DFT results

Q: What does r2SCAN give for W2MoSiC4 [P3m1] (-3% biaxial strain in the (0001) plane)?
A: The lattice parameter along the a axis is 3.023 Å, the length of lattice vector c is 23.47 Å, the density ρ is 9.650 g cm⁻³, the mean nearest-neighbour distance is 1.953 Å, the shortest bond length from Si to its first coordination sphere is 1.842 Å and the distance from Si to its farthest first-shell neighbor is 1.931 Å.

Task: estimate the r2SCAN result for tetragonal Al1 Cu3 Pt4 [No. 139] (+2% equibiaxial strain in (001)).
Answer: lattice parameter along the a axis 4.063 Å, length of lattice vector c 13.26 Å, density ρ 15.15 g cm⁻³, mean nearest-neighbour distance 2.611 Å, shortest bond length from Cu to its first coordination sphere 2.606 Å and distance from Cu to its farthest first-shell neighbor 2.873 Å

Task: estimate the r2SCAN+rVV10 result for rhombohedral As1 Bi3 Te6 [No. 160].
Answer: lattice parameter along the a axis 4.313 Å, length of lattice vector c 61.88 Å, density ρ 7.333 g cm⁻³ and mean nearest-neighbour distance 3.038 Å

In the lab, unstrained Co7 Mo6 (μ (Fe7W6 type), R-3m) shows a = 4.762, c = 25.615 Å (single crystal, X-ray diffraction).
Q: What does r2SCAN give for rhombohedral Co7 Mo6 [No. 166] (+0.8% uniaxial deformation along [0001])?
A: The lattice parameter along the a axis is 4.746 Å, the length of lattice vector c is 25.76 Å, the density ρ is 9.798 g cm⁻³, the mean nearest-neighbour distance is 2.474 Å, the shortest bond length from Co to its first coordination sphere is 2.351 Å and the distance from Co to its farthest first-shell neighbor is 2.844 Å.

Task: estimate the r2SCAN result for MoWGe4 [Cmmm] (at 12 GPa).
Answer: lattice parameter along the a axis 4.606 Å, b-axis length 8.040 Å, length of lattice vector c 4.607 Å, density ρ 11.10 g cm⁻³, mean nearest-neighbour distance 2.632 Å and shortest bond length from W to its first coordination sphere 2.649 Å

Task: estimate the HSE06 result for Ag2CdSnSTe3 [Cm] (Cm order with 67% unlike pairs).
Answer: lattice parameter along the a axis 8.786 Å, b-axis length 8.980 Å, length of lattice vector c 7.708 Å, density ρ 5.679 g cm⁻³ and mean nearest-neighbour distance 2.615 Å

When C6H2Br2N2O (P212121) is measured, a = 4.098, b = 6.553, c = 26.857 Å (200 K, diffraction, on the paper's own axes).
Task: estimate the r2SCAN+D3(BJ) result for C6H2Br2N2O [P212121] (at 3 GPa).
Answer: lattice parameter along the a axis 3.753 Å, b-axis length 6.317 Å, length of lattice vector c 26.40 Å, density ρ 2.949 g cm⁻³, mean nearest-neighbour distance 1.338 Å and shortest bond length from N to its first coordination sphere 1.315 Å

Q: What does PBEsol give for a 2D sheet of ordered SnSe₀.₅Te₀.₅?
A: The lattice parameter along the a axis is 4.350 Å, the b-axis length is 4.422 Å, the mean nearest-neighbour distance is 2.794 Å and the thickness excluding van der Waals radii is 2.928 Å.

Experimentally, ScSi (Cmcm) has a density of 3.363 g/cm³ (X-ray).
Task: estimate the r2SCAN result for orthorhombic scandium monosilicide [No. 62].
Answer: lattice parameter along the a axis 7.389 Å, b-axis length 3.663 Å, length of lattice vector c 5.338 Å, density ρ 3.359 g cm⁻³ and mean nearest-neighbour distance 2.590 Å

Q: What does r2SCAN give for trigonal ordered Sn₀.₅₆₂₅Si₀.₄₃₇₅ [No. 156] (-1.5% equibiaxial strain in (0001))?
A: The lattice parameter along the a axis is 4.211 Å, the length of lattice vector c is 28.59 Å, the density ρ is 4.784 g cm⁻³, the mean nearest-neighbour distance is 2.566 Å, the shortest bond length from Si to its first coordination sphere is 2.348 Å and the distance from Si to its farthest first-shell neighbor is 2.630 Å.

Q: What does HSE06 give for monoclinic As2 Be1 [No. 15]?
A: The lattice parameter along the a axis is 10.65 Å, the b-axis length is 10.65 Å, the length of lattice vector c is 8.358 Å, the density ρ is 4.695 g cm⁻³, the mean nearest-neighbour distance is 2.228 Å and the lattice angle β of the conventional cell is 108.6 °.

In experiments on Bi2O2S (Pnnm), a = 3.874 Å (X-ray diffraction, on the paper's own axes).
Q: What does HSE06 give for Bi2O2S [Pnnm] (+1.5% biaxial strain in the (100) plane)?
A: The lattice parameter along the a axis is 3.865 Å, the b-axis length is 12.10 Å, the length of lattice vector c is 3.894 Å, the density ρ is 8.790 g cm⁻³, the mean nearest-neighbour distance is 2.362 Å and the shortest bond length from O to its first coordination sphere is 2.199 Å.